crystal  symmetry  method  result  observed
patronite VS4  -  r2SCAN+rVV10  volume 21.0 Å³/atom  volume = 20.99 Å³/atom (diffraction)
Y3ScO6  R-3  r²SCAN  formation energy -3.88 eV/atom  -
Fe5Ga3Ge2  Cmcm  r²SCAN  net magnetic moment 0.00 μB/atom  -
Cu2GeSe2S  Cc  r2SCAN+rVV10  net magnetic moment 0.00 μB/atom  -
Y2AlTe  Cmcm  HSE06  calculated band gap 0.00 eV  -
Al7W8TcO32  Cm  r2SCANh  calculated band gap 0.65 eV  -
CaY5  Cm  LDA  net magnetic moment 0.00 μB/atom  -
MgAu2In2(011) surface  Pmmn  r²SCAN  work function 4.22 eV  -